Calculated properties

| Compound | Space group | System | Method | Result | observed |
|---|---|---|---|---|---|
| FeCo<sub>3</sub>Al<sub>2</sub> | P-3m1 | (11-20) slab | r2SCAN | electron work function 4.84 eV | - |
| RbMg<sub>4</sub>Sn<sub>3</sub> | P4/mmm | - | r2SCAN | volume 28.5 Å3/atom | - |
| MnTiO3 | Pnma | (001) surface | r2SCAN | surface energy γ 1.18 J/m² | - |
| thortveitite-type indium disilicate | - | - | HSE06 | theoretical direct gap E<sub>g</sub>^dir 4.79 eV | - |
| Ca3PCl3 | Pm-3m | - | HSE06 | theoretical band-gap energy 2.75 eV | - |
| La12Co6Tl | Im-3 | - | r2SCAN+DMFT at 600 K with a fixed double counting, paramagnetic | DMFT spectral gap in the paramagnetic state 0.0 eV; DMFT mass enhancement 1.15; γ per formula unit (DMFT) 40.2 mJ/(mol K²); largest unscreened (instantaneous) local moment along one axis within DMFT 1.40 μ_B; maximum persistent local moment μ<sub>loc</sub> (one Cartesian component, paramagnetic DMFT) 0.14 μ_B | - |
| LaIn<sub>2</sub>Br<sub>5</sub> | Pnma | - | r2SCAN | formation enthalpy -1.54 eV/atom | - |
| SrCaP2 | P-62m | (11-20) surface | r2SCAN+rVV10 | surface energy γ 0.89 J/m² | - |
| marcasite-type ruthenium diphosphide | Pnnm | (010) slab | r2SCAN | surface energy γ 1.72 J/m² | - |
| YFe<sub>3</sub>Al<sub>9</sub> | C2/m | - | r2SCAN | maximum magnetic moment on an individual atom 2.05 μ_B; magnetization 0.28 T; absolute value of the spin polarization at E<sub>F</sub> 21 %; energy gain of the FM state over the most stable alternative spin configuration 27 meV per magnetic atom | - |
| NiO (nickel oxide) | Fm-3m | - | r2SCAN+U+rVV10 | maximum magnetic moment on an individual atom 1.66 μ_B; magnetization 0.00 T; energy gain of the FM state over the most stable alternative spin configuration -113 meV per magnetic atom | ordered moment = 1.77 μB (for Ni) |
| MgCuAs | P4/nmm | - | r2SCAN | volume 16.3 Å3/atom | volume = 16.31 Å³/atom (diffraction) |
| ordered CaTe<sub>0.25</sub>S<sub>0.75</sub> | Pm-3m | - | r2SCAN | volume 25.6 Å3/atom | - |
| Ti3NbAl2C2 | P3m1 | - | r2SCAN | B<sub>0</sub> 158 GPa | - |
| MgTe (magnesium telluride) | F-43m | - | r2SCAN+rVV10 | net spin moment 0.00 μ_B/atom | - |
| Lu<sub>3</sub>Os<sub>4</sub>Si<sub>13</sub> | Pm-3n | (110) slab | r2SCAN | surface energy γ 1.45 J/m² | - |